At the HSE06 level, InAlBP3 [Cm] shows a volume of 18.5 Å³ per atom. At the SG4 level, CaHg₂ [Imma] shows a volume of 24.4 Å³ per atom. At the PBEsol level, CuAl₇ [P-1] shows an electron-phonon coupling constant λ of 0.469 and an electrons' mean free path at 300 K of 12.75 nm. At the r²SCAN+D4 level, Al₄GaN₅ [Immm] ((001) in-plane biaxial strain of -3.6%) shows a volume of 7.9 Å³ per atom. According to r²SCAN, BaPdBi₂O₆ [R3] has a calculated band gap of 1.30 eV. At the HSE06+D3(BJ) level, Ge₂Sn₃S₇Se₃ [P3m1] shows a calculated smallest direct gap of 1.453 eV and a hole mass (harmonic mean over directions) of 0.494 m_e. According to r²SCAN, BaSr₂Zn₃O₆ [C2] has a mean electronic relative permittivity of 3.723 and a long-wavelength refractive index (mean over directions) of 1.929. According to N12, CuAlI₄ [I-4] has a mean electron mass of 0.44 electron masses. At the MACE-MPA-0 (machine-learned potential) level, In₂Au₂Ag [P-3m1] (remark: without LO-TO splitting) shows a top optical phonon of 139 cm⁻¹. According to WC, cubic perovskite BaMoO₃ has a density of states within about 0.4 eV of the Fermi level of 0.399 states/eV per atom. At the PBEsol level, Mg3ZnO4 [P4/nmm] (-0.75% biaxial strain in the (001) plane) shows a lowest optical phonon at the zone centre (negative if imaginary) of 89.50 cm⁻¹, a mean lattice thermal conductivity at 300 K of 19.40 W/(m K), a lattice thermal conductivity across the c axis at 300 K of 21.87 W/(m K), a lattice thermal conductivity along the c axis at 300 K of 14.45 W/(m K) and a mean lattice thermal conductivity at 300 K with a single isotope of each element of 20.16 W/(m K). At the rVV10 level, VSe₂ [R3m] (pressure: 1 GPa) shows a volume of 20.4 Å³ per atom. According to HSE06, TiAg₃S₄ [P-43m] has a calculated band gap of 0.00 eV. According to PET-OMAD-S (machine-learned potential), CaCu₂SiS₄ [I-42m] (remark: without LO-TO splitting) has a top optical phonon of 510 cm⁻¹. At the PBEsol level, Cs₂KRbAu₄Se₄ [Imm2] shows a volume of 33.2 Å³ per atom. At the LDA level, In₃GaAsPSb₂ [Cm] ((001) in-plane biaxial strain of -1%) shows a volume of 28.1 Å³ per atom. According to r²SCAN, Y2ZnAl3 [P63/mmc] has a density of states within about 0.4 eV of the Fermi level of 0.582 states/eV per atom. According to r²SCAN, BaInSb [Cmc21] has a volume of 38.0 Å³ per atom. According to r²SCAN-L, TiWC [I4₁md] has an energy of formation of -0.44 eV per atom. At the PBEsol level, Li2GeSeTe [P21/m] shows a transverse speed of sound in a polycrystal of 1.752 km/s and an elastic Debye temperature of 206.0 K. At the r²SCAN level, kesterite-type Cu₂ZnSnS₄ shows a volume of 19.8 Å³ per atom. In the lab, Cu2ZnSnS4 (I-4) shows a volume of 20.02 Å³/atom (293 K, diffraction). At the PBEsol level, ZnCd₃STe₃ [P3m1] shows an energy of formation of -0.37 eV per atom. According to HSE06+D3(BJ), SnPtS₂Se₂ [P-3m1] ((0001) in-plane biaxial strain of -1%) has a volume of 20.8 Å³ per atom. According to PBEsol, Ti₅Ni₃ [P4/mmm] has a bulk modulus of 155 GPa.